Computed values

MACE-MPA-0 (machine-learned potential) predicts that Hf6Nb6Sn3Si in R-3 has a formation energy of -0.26 eV/atom.
MACE-MPA-0 (machine-learned potential) gives BaPbIn4O8 in P2/m a formation energy of -1.71 eV/atom.
rev-vdW-DF2 gives BiSb3S2Se2Te2 in Pm a formation energy of -0.26 eV/atom.
r2SCAN+D3(BJ) gives a two-dimensional structure of Hf3S2Se2Te2 in C2 (number of layers: 1) a formation energy of -1.39 eV/atom.
r²SCAN gives Cs2TaF2Br4 in C2/m a formation energy of -2.22 eV/atom.
HSE06 gives CdSnAt4 in P21/m (remark: doubtful: it includes the strain energy of another functional's geometry) a formation energy of -0.84 eV/atom.
WC gives Rh4Bi3PS4 in R3 (remark: doubtful: it includes the strain energy of another functional's geometry) a formation energy of -0.49 eV/atom.
r2SCAN+D4 gives CuAuO2 in P6_3/mmc (remark: doubtful: it includes the strain energy of another functional's geometry) a formation energy of -0.51 eV/atom.
r²SCAN gives Sr5N2Se2 in C2/m a formation energy of -1.38 eV/atom.
MS1 gives MgYSc4 in P4/mmm (remark: doubtful: it includes the strain energy of another functional's geometry) a formation energy of 0.03 eV/atom.
r2SCAN+SOC gives VW4Si3 in I4/mcm a formation energy of -0.28 eV/atom.
r2SCAN+D3(BJ)-ATM gives V2AlC in R3m a formation energy of -0.60 eV/atom. As measured, V2AlC (P63/mmc) has a formation enthalpy of -188 kJ/mol (give or take 0.037, at 298 K, from a reaction's equilibrium temperature).